{"formula": "AlB2-type CaGa2", "sg": "P6/mmm", "xc": "r2SCAN", "mean atomic volume [Å³ per atom]": 22.8}
{"formula": "PH₂Cl₂", "sg": "P1, no. 1", "xc": "r2SCAN+D4", "mean atomic volume [Å³ per atom]": 19.4}
{"formula": "InNaPo₂", "sg": "Pna2₁, no. 33", "xc": "r2SCAN+rVV10", "mean atomic volume [Å³ per atom]": 40.5}
{"formula": "In₅Li₁₄", "sg": "R3̄m, no. 166", "xc": "PBE", "mean atomic volume [Å³ per atom]": 18.4}
{"formula": "LiMn₆Ge₄Bi₂", "sg": "Amm2, no. 38", "xc": "r2SCAN", "mean atomic volume [Å³ per atom]": 18.0}
{"formula": "BiLa₂I", "sg": "R3̄m, no. 166", "xc": "r2SCAN", "mean atomic volume [Å³ per atom]": 41.4}
{"formula": "YAgAs", "sg": "P4/nmm", "xc": "r2SCAN", "mean atomic volume [Å³ per atom]": 22.0}
{"formula": "Mn₂BaN₂", "sg": "P3̄m1, no. 164", "xc": "r2SCAN", "mean atomic volume [Å³ per atom]": 14.7}
{"formula": "Mn₂CdSrO₆", "sg": "C222₁, no. 20", "xc": "r2SCAN+U", "mean atomic volume [Å³ per atom]": 11.4}
{"formula": "K2CuAuCl6", "sg": "I4/m", "xc": "HSEsol", "mean atomic volume [Å³ per atom]": 25.4}
{"formula": "Lu2Os3Zn", "sg": "P63/mmc", "xc": "r2SCAN", "mean atomic volume [Å³ per atom]": 17.2}
{"formula": "PbBr₂ (plumbous bromide)", "sg": "P3̄m1, no. 164", "observed": "PbBr2 (Pnma): volume = 30.34 Å³/atom (diffraction)", "xc": "HSEsol", "mean atomic volume [Å³ per atom]": 36.6}
{"formula": "SnBaAg₂S₄", "sg": "I222, no. 23", "observed": "volume = 24.78 Å³/atom (diffraction)", "xc": "PBE", "mean atomic volume [Å³ per atom]": 26.1}
{"formula": "UCe₂O₅", "sg": "R3̄m, no. 166", "xc": "r2SCAN+U", "mean atomic volume [Å³ per atom]": 15.1}
{"formula": "BeCo₃Ce₂", "sg": "R3̄m, no. 166", "xc": "PBE", "mean atomic volume [Å³ per atom]": 14.5}
{"formula": "NiThSe", "sg": "P63/mmc", "xc": "r2SCAN", "mean atomic volume [Å³ per atom]": 19.4}
{"formula": "PdICl", "sg": "P1̄, no. 2", "xc": "r2SCAN+rVV10", "mean atomic volume [Å³ per atom]": 28.2}
{"formula": "GaCoRh₂", "sg": "Fm3̄m, no. 225", "xc": "r2SCAN", "mean atomic volume [Å³ per atom]": 13.1}
{"formula": "β-AlGaO₃", "xc": "r2SCAN", "mean atomic volume [Å³ per atom]": 9.8}
{"formula": "HfGeO₄ (hafnium germanate)", "sg": "I4₁/amd, no. 141", "observed": "HfGeO4 (I41/a): volume = 10.34 Å³/atom (diffraction)", "xc": "PBE", "mean atomic volume [Å³ per atom]": 11.9}
{"formula": "TiFe₃Ba₄O₁₂", "sg": "Im3̄, no. 204", "xc": "r2SCAN", "mean atomic volume [Å³ per atom]": 12.5}
{"formula": "BePbO₃", "sg": "C2/m, no. 12", "xc": "r2SCAN", "mean atomic volume [Å³ per atom]": 11.1}
{"formula": "BaGeOTeS", "sg": "P2₁2₁2₁, no. 19", "xc": "HSE06+D3", "mean atomic volume [Å³ per atom]": 25.2}
{"formula": "Sr2CoRhO6", "sg": "C2/m", "xc": "r2SCAN+U", "mean atomic volume [Å³ per atom]": 11.9}
{"formula": "Ta3PoI7", "sg": "P3m1", "xc": "r2SCAN+rVV10", "mean atomic volume [Å³ per atom]": 32.6}
{"formula": "CsS₃I", "sg": "R3m, no. 160", "xc": "r2SCAN", "mean atomic volume [Å³ per atom]": 33.5}
{"formula": "Na₂OHI", "sg": "I4/mmm, no. 139", "xc": "PBE", "mean atomic volume [Å³ per atom]": 30.3}
{"formula": "CuRb₃O₃", "sg": "P6̄2m, no. 189", "xc": "r2SCAN", "mean atomic volume [Å³ per atom]": 20.8}
{"formula": "KMgVO₄ (potassium magnesium orthovanadate)", "sg": "I4̄, no. 82", "xc": "r2SCAN", "mean atomic volume [Å³ per atom]": 17.3}
{"formula": "Cu₃Mn₂CaP₃", "sg": "Amm2, no. 38", "xc": "r2SCAN", "mean atomic volume [Å³ per atom]": 14.8}
{"formula": "Be₄Cl₃F₅", "sg": "P1, no. 1", "xc": "r2SCAN", "mean atomic volume [Å³ per atom]": 16.2}
{"formula": "Be₃Co₄B", "sg": "Im3̄m, no. 229", "xc": "PBE", "mean atomic volume [Å³ per atom]": 8.3}